Calculated properties

At the optPBE-vdW level, Ti₃Te₂Se (space group R32) (remark: without LO-TO splitting) shows a top optical phonon of 271 cm-1.

According to PET-OMat-S+D3(BJ) (machine-learned potential), Ga4AlPN6 (space group R3) (remark: without LO-TO splitting) has a top optical phonon of 998 cm-1.

According to PET-OMat-S (machine-learned potential), PdAuSn₄ (space group P4/mmm) (remark: without LO-TO splitting) has a top optical phonon of 133 cm-1.

According to MACE-MPA-0 (machine-learned potential), MoCr2Ge (space group Ama2) (remark: without LO-TO splitting) has a top optical phonon of 245 cm-1.

According to SevenNet-l3i5 (machine-learned potential), Zn₂Hg₂STe₃ (space group R3m) (remark: without LO-TO splitting) has a top optical phonon of 281 cm-1.

At the HSE06 hybrid DFT level, Ag7Tl (space group Fm-3m) (remark: without LO-TO splitting) shows a top optical phonon of 149 cm-1.

At the rVV10 level, C4Br4S3 (space group P-1) (on the lattice of C4Cl4S3) (remark: without LO-TO splitting) shows a top optical phonon of 1369 cm-1.

At the PET-OMat-S (machine-learned potential) level, Ga5P4Sb (space group R3m) (remark: without LO-TO splitting) shows a top optical phonon of 360 cm-1.

At the MACE-MPA-0 (machine-learned potential) level, TaWNbC₃ (space group P3m1) (remark: without LO-TO splitting) shows a top optical phonon of 593 cm-1.

At the DFT (PBEsol) level, Sc₂O₃ (space group R3̄) (remark: without LO-TO splitting) shows a top optical phonon of 647 cm-1. In the lab, Sc2O3 (Ia-3) shows a highest zone-centre phonon of 669 cm⁻¹ (powder, Raman).

According to r2SCAN meta-GGA, ordered Sc₀.₆In₀.₄N (space group Immm) (remark: without LO-TO splitting) has a top optical phonon of 614 cm-1.

At the PET-OMat-S (machine-learned potential) level, GaCoF6 (space group R-3) (remark: without LO-TO splitting) shows a top optical phonon of 626 cm-1.